First-principles data

LiTi2O4 spinel, substitutional B impurity at the O site, 6.25% B substitution / GGA-PBEsol / lattice parameter along the a axis: 8.414 Å / average distance from the dopant site to its 4 nearest neighbors: 2.059 Å / volumetric strain based on volume per atom: 1.994 %
NaCl-type LiBr, substitutional Cl impurity at the Br site, 1 out of 16 / GGA-PBEsol / lattice parameter along the a axis: 5.392 Å / average distance from the dopant site to its 6 nearest neighbors: 2.617 Å / volumetric strain based on volume per atom: -1.040 %
Ga4PN3 (No. 215) / r²SCAN / lattice parameter along the a axis: 4.746 Å
beta-tin Si (No. 141) / GGA-PBEsol / lattice parameter along the a axis: 4.774 Å / unit-cell edge length c: 2.639 Å / mass per unit volume: 3.101 g cm⁻³ / ⟨d_NN⟩: 2.477 Å / mean Si–neighbor distance (6 nearest neighbors): 2.531 Å; vs experiment: Si (α): density = 2.33 g/cm³ (298 K)
Hg2ZnTe3 (C2) / GGA-PBEsol / lattice parameter along the a axis: 7.431 Å / b-axis lattice constant: 4.571 Å / unit-cell edge length c: 10.05 Å
NaTl-type LiAl, substitutional Zn impurity at the Al site, 6.25% Zn substitution / r²SCAN / lattice parameter along the a axis: 6.302 Å / average distance from the dopant site to its 8 nearest neighbors: 2.661 Å / volumetric strain based on volume per atom: -1.241 %
WSeS, two-dimensional (2D) nanosheet / GGA-PBEsol / lattice parameter along the a axis: 3.207 Å / thickness between the outermost atoms: 3.243 Å
Ag2GeS3 (No. 36) / GGA-PBE / lattice parameter along the a axis: 11.97 Å / b-axis lattice constant: 7.047 Å / unit-cell edge length c: 6.541 Å / mass per unit volume: 4.629 g cm⁻³ / ⟨d_NN⟩: 2.339 Å / mean Ge–neighbor distance (4 nearest neighbors): 2.283 Å; vs experiment: a = 11.788, b = 7.075, c = 6.343 Å (300 K, synchrotron powder XRD, on the paper's own axes), density = 4.828 g/cm³ (orthorhombic, calculated from lattice parameters, X-ray)
Sb3GaSe4Te2, substitutional Br impurity at the Se site (site 1 of 4) in a sheet, 1 out of 8 / GGA-PBE (remark: doubtful: the k-mesh, or the interpolation on it, may be too coarse) / lattice parameter along the a axis: 4.172 Å / b-axis lattice constant: 6.759 Å / thickness between the outermost atoms: 8.306 Å / per-atom area change ΔA/A_0: 1.851 %
ordered Mg0.4Zn0.6Te (No. 160) / GGA-PBEsol / lattice parameter along the a axis: 4.373 Å / unit-cell edge length c: 54.31 Å / mass per unit volume: 4.889 g cm⁻³ / ⟨d_NN⟩: 2.666 Å / shortest interatomic contact: 2.625 Å
ZnHgSTe (No. 160) / GGA-PBE / lattice parameter along the a axis: 4.317 Å / unit-cell edge length c: 20.92 Å / mass per unit volume: 6.279 g cm⁻³ / ⟨d_NN⟩: 2.493 Å / shortest interatomic contact: 2.335 Å
cubic Na3SbSe4 (No. 217) / GGA-PBEsol / lattice parameter along the a axis: 7.407 Å / mass per unit volume: 4.141 g cm⁻³ / ⟨d_NN⟩: 2.705 Å / shortest interatomic contact: 2.501 Å; vs experiment: a = 7.48 Å (powder XRD)
ordered Ge0.1Si0.9 (No. 160), substitutional Mg impurity at the Si site (site 4 of 9), 1 out of 36 / GGA-PBEsol / lattice parameter along the a axis: 3.862 Å / unit-cell edge length c: 47.72 Å / average distance from the dopant site to its 4 nearest neighbors: 2.574 Å / volumetric strain based on volume per atom: 1.250 %
ordered Hf0.5Ti0.5Cl4 (No. 3), substitutional Se impurity at the Cl site (site 4 of 4), 1 out of 24 / PBE+D3(BJ) / lattice parameter along the a axis: 6.078 Å / b-axis lattice constant: 7.310 Å / unit-cell edge length c: 6.262 Å / average distance from the dopant site to its 2 nearest neighbors: 2.657 Å / volumetric strain based on volume per atom: 0.143 %
CeIr2Si2 (No. 67), substitutional Ga impurity at the Si site (5-fold site), 1 out of 12 / LDA / lattice parameter along the a axis: 5.808 Å / b-axis lattice constant: 5.818 Å / unit-cell edge length c: 9.772 Å / average distance from the dopant site to its 5 nearest neighbors: 2.481 Å / volumetric strain based on volume per atom: 0.693 %
SnGe2SeTe2 (No. 156) / GGA-PBE / lattice parameter along the a axis: 4.234 Å / unit-cell edge length c: 10.86 Å / mass per unit volume: 5.890 g cm⁻³ / ⟨d_NN⟩: 2.858 Å / shortest interatomic contact: 2.854 Å